NaFe₂O₄ (I4̄, tetragonal) was studied in r²SCAN+U, where its highest magnetic moment on any atom equals 3.67 μ_B, its magnetization equals 0.12 T and its magnetic energy difference ΔE = E_other − EFM (lowest-energy other order) equals -182.3 meV per magnetic atom. Within r²SCAN, La₂NiRhO₆ (P2₁/c, monoclinic) is found to have a calculated Eg of 0.00 eV. CaZnSn (P63/mmc) was studied in r²SCAN, where its volume per atom equals 25.1 A^3/atom. Experimentally, CaZnSn (P63mc) has a volume of 23.86 Å³/atom (diffraction). Li₂MgSiO₄ (lithium magnesium orthosilicate) (I4̄, tetragonal) was studied in r²SCAN, where its magnetic moment per atom equals 0.00 μ_B/atom. Within r²SCAN+rVV10, CaPdCl₆ (P3̄1c, trigonal) is found to have a magnetic moment per atom of 0.00 μ_B/atom. Rb2PdS6 (P42/m) (gap: HSE06, wavelength: 589, thickness: 500) was studied in an independent-particle absorption spectrum (r²SCAN+rVV10, shifted to HSE06's gap), where its calculated energy of the absorption threshold above the fundamental gap equals 0.49 eV, its polarization anisotropy of the absorption onset equals 0.23 eV, its α at λ = 589 nm equals 0.00 per μm, its photovoltaic efficiency limit for an absorber thickness of 500 nm equals 10.8 %, its index of refraction at 589 nm equals 2.60 and its birefringence Δn at 589 nm equals 0.017. MgCdI₄ (Cm, monoclinic) (gap: HSE06, wavelength: 589, thickness: 500) was studied in r²SCAN+rVV10 with independent particles and HSE06's gap, where its independent-particle electronic dielectric constant equals 3.92. RuRh2PtAl4 (P4/mmm) was studied in r²SCAN, where its calculated density equals 9.42 g/cm³, its energy of cohesion equals 5.73 eV atom⁻¹ and its DOS at EF equals 0.259 per eV per atom. Within r²SCAN+U+rVV10 fit to orders, Monte Carlo, CsMnCl₄ (P4/mbm, tetragonal) is found to have a T_N (fit to magnetic configurations) of 242 K. Within r²SCAN, CsNaCa₂Bi₂ (P3̄m1, trigonal) is found to have a calculated density of 4.50 g/cm³, an energy relative to competing phases of 54 meV/atom and an energy of cohesion of 2.58 eV atom⁻¹. Within r²SCAN, CeRu₄Si₄ (I4/mmm, tetragonal) is found to have a volume per atom of 14.9 A^3/atom. RaTiO₃ (P6₃/mmc, hexagonal) was studied in r²SCAN, where its calculated minimum vertical gap between the valence and conduction bands equals 2.15 eV.